Calculated properties

formula & space group & theory & remark & result & expt. \\
\hline
tetragonal BaBr$_{3}$Li & I4/mcm & r2SCAN+rVV10 & - & computed VBM–CBM gap 4.16 eV & - \\
cubic BaNi$_{3}$P$_{3}$ & Pm$\bar{3}$n & r2SCAN & - & magnetization M 0.00 μB/atom & - \\
antiperovskite Ca3PbO & Pm-3m & r2SCAN & - & magnetization M 0.00 μB/atom & - \\
hexagonal AlGaO$_{3}$ & P6$_{3}$/mmc & HSE06 & - & computed VBM–CBM gap 5.10 eV & AlGaO3 (alloy, R-3c): band gap = 6.45 eV (film, XPS energy-loss onset) \\
orthorhombic GaIrO$_{4}$ & Cmmm & r2SCAN & - & volume per atom 10.4 Å³ per atom & - \\
RbFeCr2O8 & C2/m & r2SCAN+U & - & largest site-resolved magnetic moment 3.99 μB; saturation magnetic polarisation J$_{s}$ 0.00 T; magnetic energy difference ΔE = E$_{other}$ − E$_{FM}$ (lowest-energy other order) -7 meV per magnetic atom & - \\
trigonal Al$_{2}$Be$_{3}$EuO$_{7}$ & P3m1 & r2SCAN & - & computed VBM–CBM gap 1.73 eV & - \\
tetragonal Pd$_{2}$SnZr$_{2}$ & P4$_{2}$/mnm & r2SCAN & - & formation energy per atom -0.75 eV per atom & - \\
hexagonal AgBaP & P6$_{3}$/mmc & r2SCAN+rVV10 & - & formation energy ΔE$_{cp}$ relative to the most competing phases -62 meV atom⁻¹ & - \\
O1-cobalt(IV) oxide & P$\bar{3}$m1 & r2SCAN+rVV10 & the magnetic order is undecided & largest site-resolved magnetic moment 0.85 μB; saturation magnetic polarisation J$_{s}$ 0.00 T & - \\
cubic Cs$_{2}$CuF$_{6}$Tl & Fm$\bar{3}$m & r2SCAN & - & largest site-resolved magnetic moment 1.12 μB; saturation magnetic polarisation J$_{s}$ 0.00 T; magnetic energy difference ΔE = E$_{other}$ − E$_{FM}$ (lowest-energy other order) -56 meV per magnetic atom & - \\
LaCoO2 & R-3m & r2SCAN+U & - & crystallographic density D$_{x}$ 5.22 g/cm3; formation energy ΔE$_{cp}$ relative to the most competing phases 170 meV atom⁻¹ & - \\